Au2CdSiSe4 (Pmn21)
functional: DFT (r2SCAN)
volumetric mass density: 6.843 g/cm^3
avg. NN distance rNN: 2.380 angstrom
a: 8.090 angstrom
unit cell dimension b: 7.524 angstrom
cell parameter along the c axis: 6.780 angstrom
avg. NN distance at the Au site (4 neighbors): 2.709 angstrom

niobium gallium carbide MAX phase (P63/mmc), -1% [0001] uniaxial strain
functional: DFT (r2SCAN)
a: 3.149 angstrom
cell parameter along the c axis: 13.42 angstrom
volumetric mass density: 7.714 g/cm^3
avg. NN distance rNN: 2.341 angstrom
shortest Ga–neighbor distance in the first coordination shell: 2.809 angstrom
longest Ga–neighbour distance in the first coordination sphere: 3.149 angstrom
measured: unstrained Nb2GaC (H phase (Cr2AlC type), P63/mmc): a = 3.13 Å; unstrained Nb2GaC (P63/mmc): density = 7.73 g/cm³

Hf3Te2 (I4/mmm), +2.4% biaxial strain in the (001) plane, other dimensions held
functional: HSE06+D3(BJ)
N(E) within ~0.2 eV of EF: 0.342 states/eV per atom
strain-induced change in total energy: 22.63 meV per atom
mean in-plane stress (negative in compression): 6.112 GPa

Pb5HgSe6 (C2/m), +1.5% biaxial strain in the (001) plane
functional: PET-OMAD-S (machine-learned potential)
cell volume per atom: 28 A^3/atom

Ga6AsSb5 (Pmm2)
functional: M08-SO
remark: doubtful: the run may have ended in a false, metastable or unconverged electronic or spin state
computed min. direct gap: 0.879 eV

MgLu2S3 (P-3m1)
functional: hybrid DFT (HSE06)
computed band gap Eg: 0.0 eV

ordered Nb3Al0.5Ga0.5 (Pm-3)
functional: DFT-LDA
N(E) within ~0.2 eV of EF: 1.451 states/eV per atom

C4H6Cl10Si4 (P-1)
functional: r2SCAN+D3(BJ)
cell volume per atom: 19 A^3/atom
measured: volume = 18.94 Å³/atom (293 K, diffraction)

LaCuAl (P-6m2)
functional: MS-PBEl
N(E) within ~0.2 eV of EF: 1.025 states/eV per atom
average vF: 2.925 10⁵ m/s

Ca4Fe4P4CN3 (I4mm)
functional: hybrid DFT (HSE06)
N(E) within ~0.4 eV of EF: 0.191 states/eV per atom

ordered Hf0.2Zr0.8Zn (P4/mmm)
functional: DFT (r2SCAN)
cell volume per atom: 18 A^3/atom

RhCuAl6 (P-6m2)
functional: DFT (r2SCAN)
volumetric mass density: 4.492 g/cm^3
avg. NN distance rNN: 2.482 angstrom
a: 4.296 angstrom
cell parameter along the c axis: 7.594 angstrom
avg. NN distance at the Rh site (11 neighbors): 2.663 angstrom

Ag2ScAlS2Te2 (C2), on the lattice of Ag2AlGaS2Te2
functional: evGW@r2SCAN
computed min. direct gap: 2.700 eV

γ-MoC (P-6m2), +2% uniaxial strain along [1-100]
functional: SCAN
N(E) within ~0.2 eV of EF: 0.200 states/eV per atom
average vF: 5.754 10⁵ m/s
strain-induced change in total energy: 7.669 meV per atom
uniaxial stress (tension positive): 10.99 GPa

GaInAl2N4 (C2/m), -0.75% [001] uniaxial strain
functional: hybrid DFT (HSE06)
cell volume per atom: 10 A^3/atom

Re2SSeTe2 (R3m)
functional: r2SCAN+rVV10
bulk modulus B0: 48 GPa

AlInGa2PSb3 (P1)
functional: DFT (PBEsol)
cell volume per atom: 28 A^3/atom

Ga2BN3 (Imm2), pressurized to 7.5 GPa
functional: DFT (r2SCAN)
longest N–neighbour distance in the first coordination sphere: 1.923 angstrom
relative change in volume ΔV/V0: -2.959 %

SnAu2H8 (P-1), -1.6% [100] uniaxial strain
functional: r2SCAN-L
remark: doubtful: the average over energy may be far from the value at the Fermi level itself, and can even change the other way
N(E) within ~0.4 eV of EF: 0.037 states/eV per atom

SrPtGa2Ge (I4mm), at 10 GPa
functional: MS2
N(E) within ~0.2 eV of EF: 0.349 states/eV per atom

PuIn2 (Cmmm)
functional: hybrid DFT (HSE06)
remark: not the ground state
computed band gap Eg: 0.0 eV

AtBr2F (Cmc21)
functional: HSE06+D3
remark: doubtful: it relaxed to a cell whose proportions differ from the given one's by over 8%
cell volume per atom: 32 A^3/atom

NbCo6Cu5 (Cmmm)
functional: hybrid DFT (HSE06)
remark: doubtful: it relaxed to a cell whose proportions differ from the given one's by over 8%
total magnetic moment per atom: 0.9 Bohr magnetons per atom

C8H7IO2Ru (P-1)
functional: optB88-vdW
effective mass of electrons: 1.91 m_0

ZrTaRu2 (P4/mmm)
functional: DFT-LDA
cell volume per atom: 16 A^3/atom

Ti2Pd2GaSb (Ama2)
functional: B3PW91
computed band gap Eg: 1.3 eV

V3Cr4 (R-3), at 2.5 GPa
functional: DFT (r2SCAN)
a: 10.75 angstrom
cell parameter along the c axis: 4.979 angstrom
volumetric mass density: 7.215 g/cm^3
avg. NN distance rNN: 2.472 angstrom
shortest Cr–neighbor distance in the first coordination shell: 2.467 angstrom
longest Cr–neighbour distance in the first coordination sphere: 2.513 angstrom

C2H4O2 (Pna21)
functional: PBEsol+D3(BJ)
remark: doubtful
direction-averaged hole mass mh (harmonic mean): 4.481 m_0

powellite (calcium molybdenum oxide), biaxial ε∥ = +1.6%, (100) plane
functional: HSE06+BSE
exciton binding energy (lowest direct state): 1.468 eV
lowest optically allowed excitonic transition energy: 3.922 eV
n at 589 nm including e–h interaction: 2.067
measured: unstrained CaMoO4 (powellite, tetragonal, I41/a): refractive index = 1.974 (at 589 nm)

KRbCd2Ir2Cl12 (C2), +2% uniaxial strain along [100]
functional: DFT (PBEsol)
remark: doubtful
effective mass of electrons: 4.97 m_0

potassium tantalum oxide (Pm-3m), biaxial ε∥ = -2%, (110) plane
functional: hybrid DFT (HSE06)
effective mass of electrons: 0.40 m_0
measured: unstrained KTaO3 (perovskite, Pm-3m): electron mass = 0.8 m_e (density-of-states, Seebeck coefficient)

rutile vanadium(IV) oxide
functional: DFT (r2SCAN)
N(E) within ~0.2 eV of EF: 0.461 states/eV per atom
near-EF spin polarization: 100 %
Voigt–Reuss–Hill shear modulus: 122.8 GPa
polycrystalline Young's modulus (Hill): 315.9 GPa
elastic stiffness constant C11: 325.3 GPa
elastic stiffness constant C12: 235.3 GPa